Computed values

BaCaTi2O6 (Fm-3m), -1.2% biaxial strain in the (001) plane
functional: rigid-ion Morse (force field)
atomic volume: 12.0 Å³/atom

KNaMg2As2 (P4mm, tetragonal), (100) in-plane biaxial strain of -1.5%
functional: GGA-PBEsol
atomic volume: 24.1 Å³/atom

Sr3ZrRuO7 (I4mm, tetragonal)
functional: r2SCAN+D3(BJ)
atomic volume: 13.9 Å³/atom

W2NbC3 (P-3m1)
functional: SevenNet-0 (machine-learned potential)
remark: doubtful: it relaxed to a cell whose proportions differ from the given one's by over 8%
atomic volume: 10.9 Å³/atom

RbLiAu2 (P4/mmm), at 2 GPa
functional: MACE-MPA-0 (machine-learned potential)
atomic volume: 22.5 Å³/atom

MoGeSi (I4mm, tetragonal), (001) in-plane biaxial strain of -2%
functional: GGA-PBE
atomic volume: 14.1 Å³/atom

HfZr2NbO8 (P-4m2, tetragonal)
functional: GGA-PBEsol
atomic volume: 10.8 Å³/atom

corundum-type In2O3 (R-3c), -1.5% biaxial strain in the (0001) plane
functional: CHGNet 0.3.0 (machine-learned potential)
atomic volume: 13.1 Å³/atom
lab value: unstrained In2O3 (R-3c): volume 12.61 Å³/atom (diffraction)

ZrWSi2 (Pmmm, orthorhombic), at a pressure of 3 GPa
functional: PET-OMat-S (machine-learned potential)
atomic volume: 16.0 Å³/atom

InSbSeTe2 (R3m, rhombohedral), +1.5% uniaxial strain parallel to [1-100]
functional: PBE+D3(BJ)
atomic volume: 29.0 Å³/atom

Pd3Au3Sn2 (R3m, rhombohedral)
functional: GGA-PBE
atomic volume: 18.1 Å³/atom

Cr2F5 (C2/c, monoclinic), ferromagnetic
functional: GGA-PBE
atomic volume: 13.4 Å³/atom
lab value: Cr2F5 (C2/c): volume 12.85 Å³/atom (diffraction)

AlB2-type CrB2, at a pressure of 16 GPa
functional: GGA-PBE
atomic volume: 7.2 Å³/atom
lab value: CrB2 (P6/mmm) at ambient pressure: volume 7.82 Å³/atom (diffraction)

ScFeTa2O8 (Imm2, orthorhombic)
functional: SevenNet-0 (machine-learned potential)
atomic volume: 11.8 Å³/atom

Co4InBi (P-6m2)
functional: PET-OMat-S (machine-learned potential)
atomic volume: 14.6 Å³/atom

Sc3InN4 (C2/m, monoclinic), (001) in-plane biaxial strain of +1%
functional: SevenNet-0 (machine-learned potential)
atomic volume: 11.9 Å³/atom

SrCaRu2O6 (I-42m), -1.2% biaxial strain in the (001) plane
functional: MACE-MPA-0 (machine-learned potential)
atomic volume: 12.1 Å³/atom

MgZn2O3 (P3m1, trigonal), (10-10) in-plane biaxial strain of +1.5%
functional: GGA-PBEsol
atomic volume: 12.0 Å³/atom

Al3InP4 (P-43m, cubic)
functional: DFT-LDA
atomic volume: 21.1 Å³/atom

TiW3 (P2/m)
functional: PET-MAD-S 1.6 (machine-learned potential)
atomic volume: 16.0 Å³/atom

LuSi (Cmcm, orthorhombic)
functional: r²SCAN
remark: doubtful
atomic volume: 19.8 Å³/atom

hcp Ru, at a pressure of 10 GPa
functional: GGA-PBE
atomic volume: 13.3 Å³/atom
lab value: Ru (P63/mmc) at ambient pressure: volume 13.57 Å³/atom (diffraction)

Cd2PH (P-6m2, hexagonal), at a pressure of 6 GPa
functional: r²SCAN
atomic volume: 19.2 Å³/atom

Ba2Bi2O2Se3 (C2/m), +0.75% uniaxial strain along [010]
functional: PET-MAD-S 1.6 (machine-learned potential)
atomic volume: 27.0 Å³/atom
lab value: unstrained Ba2Bi2O2Se3 (P21/c): volume 26.45 Å³/atom (295 K, diffraction)